formula & symmetry & functional & volume [Å³/atom] & experiment \\
\hline
wurtzite InAs & P63mc & GFN1-xTB (tight binding) & 28.1 & InAs (F-43m): volume 27.79 Å³/atom (diffraction) \\